K2WO2(P2O7) (C2/c): theory against experiment

Volume: expt.: 15.08 Å³/atom (diffraction) | calculated: DFT-r2SCAN 15.2 Å³/atom